Calculated properties

formula, space group, system, experiment, theory, result
Ag2Te, P212121, -, "Ag2Te (hessite, monoclinic, P21/c): density = 8.4 g/cm³ (specific gravity of mineral)", DFT (r2SCAN), theoretical density 8.164 g/cc; average nearest-neighbor distance ⟨d_NN⟩ 2.806 Å; unit cell dimension a 4.536 Å; b-axis length 7.557 Å; c 8.149 Å; average nearest-neighbor distance at the 6-coordinate Te site 2.869 Å
zircon-type scandium vanadate, -, at 6 GPa, "ScVO4 (I41/amd) at ambient pressure: optical gap = 3.49 eV (77 K, lowest band of the luminescence excitation spectrum)", DFT (r2SCAN), calculated bandgap 3.06 eV